Simulation summary

When the Mn_Bi defect in bismite (Bi2O3) is calculated with r²SCAN, against HSE06's band edges, the donor ionization energy ΔED from the conduction band edge is 2.01 eV, the acceptor energy level EA measured from the top of the valence band is 1.92 eV and the depth of the defect's deepest level from the nearer band edge is 1.45 eV.

When Al2GeS (I-42d) is calculated with r²SCANh, the magnetization M is 0.00 Bohr magnetons per atom.

When Tl2Hg3Te4 (C2/c) is calculated with HSE06, the calculated Eg^dir is 1.31 eV. In experiments on it, the optical gap is 0.9 eV (at an unstated temperature).

When K4SnCl6 (R-3c) is calculated with HSE06, the calculated Eg^dir is 4.57 eV.